First-principles data

According to r²SCAN+D3(BJ)-ATM+SOC, L21 ScCu2In (-1% biaxial strain parallel to (001)) has a V/N of 15.8 Å³ per atom. Experiment gives unstrained ScCu2In (Fm-3m) a volume of 16.09 Å³/atom (diffraction).
At the PBEsol level, SrCaIr2Si2 in P4mm, #99 shows a V/N of 21.0 Å³ per atom.
According to r2SCAN, Zr2RuZn in P4/mmm has a V/N of 17.9 Å³ per atom.
According to MACE-MPA-0 (machine-learned potential), Mg3Y2Mn in P4/mmm, #123 has a V/N of 23.9 Å³ per atom.
According to HSE06, CdMg2Zn2STe4 in Cm, #8 has a V/N of 29.9 Å³ per atom.
According to SevenNet-0 (machine-learned potential), WRu3Co2 in P-6m2, #187 has a V/N of 13.6 Å³ per atom.
According to r²SCAN+SOC, YZrSnC in P-6m2, #187 has a V/N of 20.0 Å³ per atom.
At the r²SCANh+SOC level, FrBiBr6 in R-3, #148 shows a V/N of 37.6 Å³ per atom.
At the MACE-MPA-0 (machine-learned potential) level, Pb2ZnSSe2 in Imm2, #44 shows a V/N of 25.3 Å³ per atom.
According to PBEsol, ZrPdCu in I4mm, #107 has a V/N of 15.9 Å³ per atom.
According to LDA, CoRuAu2 in I-4m2, #119 has a V/N of 14.4 Å³ per atom.
At the PET-OMat-S (machine-learned potential) level, SrCaPt2Ge6 in Amm2, #38 shows a V/N of 20.8 Å³ per atom.